Calculated properties

monoclinic wolframite ScNbO₄, interstitial Br (Brᵢ)
functional: r2SCAN meta-GGA
M_tot(host cell + one Br atom) − M_tot(host cell): 1 μB

Ni3V2O8 (Cmce)
functional: HSE06 hybrid DFT
remark: the magnetic order is undecided
maximum local moment m_max: 1.70 μB
magnetization: 0.17 T
ferromagnetic stabilization energy relative to the lowest competing magnetic order: 0.0 meV per magnetic atom
observed: ordered moment 2.28 μB (single crystal, for Ni, 0.1 K, single-crystal neutron diffraction)